Computed values

PBE+D3(BJ) gives ordered Cd0.5Hg0.5ClBr (P21/m) (ordered, space group P21/m, 67% unlike pairs) a D_calc of 5.425 g/cm3, a mean nearest-neighbour (NN) spacing of 2.711 Å, a cell parameter a of 6.857 Å, a unit-cell edge length b of 3.963 Å, a c-axis length of 12.41 Å and a β (conventional cell) of 99.41 degrees. PBE gives A15 V3Si (Pm-3n) (+2% biaxial strain in the (001) plane) a D_calc of 5.659 g/cm3, a mean nearest-neighbour (NN) spacing of 2.398 Å, a min. V–1NN distance of 2.308 Å, a first-shell V bond distance (max.) of 2.932 Å and an ε_⊥ (normal to the (001) plane) of -1.858 %. Experiment gives unstrained V3Si (A15, Pm-3n) a density of 5.7 g/cm³. PBE predicts that antifluorite Li2O ((001) biaxial strain, ε = +1.2%) has a D_calc of 1.961 g/cm3, a mean nearest-neighbour (NN) spacing of 2.018 Å, a min. Li–1NN distance of 2.018 Å, a first-shell Li bond distance (max.) of 2.018 Å and an ε_⊥ (normal to the (001) plane) of -0.217 %. In the lab, unstrained Li2O (Fm-3m) shows a density of 2 g/cm³ (293 K). r2SCAN predicts that KBiO2 (potassium bismuth oxide) (R-3m) has a D_calc of 6.675 g/cm3, a mean nearest-neighbour (NN) spacing of 2.518 Å, a cell parameter a of 3.592 Å, a c-axis length of 18.71 Å and a mean bond length between the K site and its 6 nearest neighbours of 2.778 Å. PBE gives ordered InP0.25As0.75 (Cm) a D_calc of 5.151 g/cm3, a mean nearest-neighbour (NN) spacing of 2.632 Å, a cell parameter a of 14.38 Å, a unit-cell edge length b of 4.337 Å, a c-axis length of 7.507 Å and a β (conventional cell) of 100.1 degrees. PBE+D3(BJ) gives CrS3 (chromium sulfide) (Ama2) a D_calc of 2.683 g/cm3, a mean nearest-neighbour (NN) spacing of 2.042 Å, a cell parameter a of 6.574 Å, a unit-cell edge length b of 9.768 Å, a c-axis length of 5.713 Å and a mean radius of the first coordination shell around the sulfur site of 2.084 Å. PBEsol predicts that ordered SrHf0.5Zr0.5O3 (P4/mmm) has a D_calc of 6.445 g/cm3, a mean nearest-neighbour (NN) spacing of 2.224 Å, a cell parameter a of 4.115 Å, a c-axis length of 8.232 Å and a mean bond length between the Zr site and its 6 nearest neighbours of 2.061 Å. PBE predicts that CdHfO3 (cadmium hafnium oxide) (Cm) has a D_calc of 8.727 g/cm3, a mean nearest-neighbour (NN) spacing of 2.112 Å, a cell parameter a of 13.88 Å, a unit-cell edge length b of 3.305 Å, a c-axis length of 5.621 Å and a β (conventional cell) of 90.26 degrees. PBE gives rock-salt TiC (Fm-3m) a D_calc of 4.886 g/cm3, a mean nearest-neighbour (NN) spacing of 2.167 Å, a cell parameter a of 4.334 Å and a mean bond length between the Ti site and its 6 nearest neighbours of 2.167 Å. Measurements on it find a density of 4.94 g/cm³ (cubic, single crystal, 298 K) and a = 4.327 Å. PBEsol predicts that Ti3Se4 (titanium selenide) (C2/m) has a D_calc of 5.813 g/cm3, a mean nearest-neighbour (NN) spacing of 2.537 Å, a cell parameter a of 13.38 Å, a unit-cell edge length b of 3.471 Å, a c-axis length of 6.385 Å and a β (conventional cell) of 117.7 degrees. PBEsol gives ordered CdS0.2Se0.8 (R3m) a D_calc of 5.489 g/cm3, a mean nearest-neighbour (NN) spacing of 2.602 Å, a cell parameter a of 4.269 Å, a c-axis length of 52.33 Å and a mean bond length between the Cd site and its 4 nearest neighbours of 2.616 Å. r2SCAN gives BiAlO3 (R3m) a D_calc of 8.435 g/cm3, a mean nearest-neighbour (NN) spacing of 1.941 Å, a cell parameter a of 5.369 Å, a c-axis length of 6.717 Å and a mean bond length between the Bi site and its 3 nearest neighbours of 2.257 Å. As measured, BiAlO3 (perovskite, R3c) has a density of 8.201 g/cm³ (from unit-cell volume). rVV10 predicts that 1T-TaSe2 has a D_calc of 8.233 g/cm3, a mean nearest-neighbour (NN) spacing of 2.634 Å, a cell parameter a of 3.530 Å, a c-axis length of 6.332 Å and a mean bond length between the Ta site and its 6 nearest neighbours of 2.634 Å. In experiments on it, the density is 8.569 g/cm³ (1T) and a = 3.47, c = 6.256 Å (3 K, neutron powder diffraction). PBE predicts that In3B5C (Amm2) has a D_calc of 5.796 g/cm3, a mean nearest-neighbour (NN) spacing of 1.957 Å, a cell parameter a of 5.213 Å, a unit-cell edge length b of 2.791 Å, a c-axis length of 16.17 Å and a mean bond length between the In site and its 12 nearest neighbours of 2.946 Å. PBEsol gives GeHf3O8 (Cmmm) a D_calc of 8.775 g/cm3, a mean nearest-neighbour (NN) spacing of 1.980 Å, a cell parameter a of 6.659 Å, a unit-cell edge length b of 6.682 Å, a c-axis length of 6.261 Å and a mean bond length between the Hf site and its 6 nearest neighbours of 2.071 Å. PBEsol predicts that GeHfO4 (Cmmm) has a D_calc of 7.983 g/cm3, a mean nearest-neighbour (NN) spacing of 1.937 Å, a cell parameter a of 6.500 Å, a unit-cell edge length b of 6.627 Å, a c-axis length of 3.043 Å and a mean bond length between the Hf site and its 6 nearest neighbours of 2.056 Å.